Computed values

CrZrCN in R3m, (0001) biaxial strain, ε = -1% / GGA-PBEsol (remark: not the ground state) / a-axis length 3.111 Å / cell length c 14.69 Å / density 6.847 g/cm3 / average distance from each atom to its closest neighbor 2.124 Å / shortest C nearest-neighbour distance 2.063 Å / longest center-to-vertex distance in the C coordination polyhedron 2.274 Å
In₄PAs₂Sb in Pm, (001) biaxial strain, ε = -0.75% / GGA-PBEsol / a-axis length 7.472 Å / unit-cell edge length b 4.308 Å / cell length c 7.566 Å / density 5.502 g/cm3 / average distance from each atom to its closest neighbor 2.614 Å / shortest P nearest-neighbour distance 2.552 Å
HfZrSnSe6 in P3m1 / r²SCAN+D3(BJ) / a-axis length 3.786 Å / cell length c 18.61 Å / density 6.198 g/cm3 / average distance from each atom to its closest neighbor 2.687 Å
CoNi3Ge2Si2 in Pm, +1.5% biaxial strain in the (001) plane / GGA-PBEsol / a-axis length 5.371 Å / unit-cell edge length b 3.307 Å / cell length c 5.639 Å / density 7.235 g/cm3 / average distance from each atom to its closest neighbor 2.298 Å / shortest Ge nearest-neighbour distance 2.328 Å
monoclinic K₂SnCl₆ / r²SCAN / a-axis length 7.059 Å / unit-cell edge length b 7.229 Å / cell length c 12.18 Å / density 2.668 g/cm3 / average distance from each atom to its closest neighbor 2.613 Å / β (conventional cell) 124.9 deg [experimental value: a = 6.983, b = 7.012 Å (40 K, neutron powder diffraction, on the paper's own axes); K2SnCl6 (cubic, Fm-3m): density = 2.71 g/cm³]
full-Heusler MnRh₂Ti / GGA-PBEsol / a-axis length 6.062 Å / density 9.203 g/cm3 / average distance from each atom to its closest neighbor 2.625 Å
WTiO₄ in I4̄m2 / GGA-PBE / a-axis length 3.930 Å / cell length c 8.700 Å / density 7.307 g/cm3 / average distance from each atom to its closest neighbor 1.967 Å / shortest W nearest-neighbour distance 1.966 Å / longest center-to-vertex distance in the W coordination polyhedron 2.055 Å
CoAl in C2/m, spins ferromagnetic / GGA-PBE / a-axis length 8.475 Å / unit-cell edge length b 3.862 Å / cell length c 4.955 Å / density 5.870 g/cm3 / average distance from each atom to its closest neighbor 2.433 Å / β (conventional cell) 115.9 deg [experimental value: CoAl (cubic, Pm-3m): density = 6.04 g/cm³ (theoretical density)]
PtPdSe₂S₂, freestanding sheet / GGA-PBE / a-axis length 5.616 Å / unit-cell edge length b 5.745 Å / average distance from each atom to its closest neighbor 2.304 Å / thickness between the outermost atoms 6.066 Å / shortest S nearest-neighbour distance 2.289 Å / longest center-to-vertex distance in the S coordination polyhedron 2.358 Å
Co₃ZnF₈ in P2/m, [010] axis strained uniaxially by -1.5% / GGA-PBE / a-axis length 4.765 Å / unit-cell edge length b 3.173 Å / cell length c 9.533 Å / density 4.541 g/cm3 / average distance from each atom to its closest neighbor 2.041 Å / shortest F nearest-neighbour distance 2.031 Å
Hf₆CN₅ in C2/m, [100] axis strained uniaxially by +1.6% / r²SCAN / a-axis length 14.22 Å / unit-cell edge length b 3.195 Å / cell length c 6.398 Å / density 13.56 g/cm3 / average distance from each atom to its closest neighbor 2.250 Å / shortest Hf nearest-neighbour distance 2.244 Å
Ni₅Au₃ in I4/mmm, (110) biaxial strain, ε = -2% / GGA-PBE / a-axis length 5.485 Å / cell length c 7.127 Å / density 13.71 g/cm3 / average distance from each atom to its closest neighbor 2.601 Å / shortest Ni nearest-neighbour distance 2.601 Å / longest center-to-vertex distance in the Ni coordination polyhedron 2.743 Å
TiVO₄ in P2₁/m / GGA-PBE / a-axis length 5.885 Å / unit-cell edge length b 3.713 Å / cell length c 9.020 Å / density 2.745 g/cm3 / average distance from each atom to its closest neighbor 1.798 Å / β (conventional cell) 91.42 deg
CdZnSe₂ in P3m1 / GGA-PBEsol / a-axis length 4.121 Å / cell length c 6.824 Å / density 5.554 g/cm3 / average distance from each atom to its closest neighbor 2.490 Å
2H delafossite CuInO₂, (112̄0) biaxial strain, ε = -1.6% / GGA-PBE / a-axis length 3.335 Å / cell length c 11.49 Å / density 6.213 g/cm3 / average distance from each atom to its closest neighbor 1.920 Å / shortest O nearest-neighbour distance 1.832 Å / longest center-to-vertex distance in the O coordination polyhedron 1.832 Å
Ru2PtNiGe4 in Pm, +1% uniaxial strain along [100] / GGA-PBEsol / a-axis length 5.790 Å / unit-cell edge length b 3.187 Å / cell length c 12.70 Å / density 10.58 g/cm3 / average distance from each atom to its closest neighbor 2.433 Å / shortest Pt nearest-neighbour distance 2.471 Å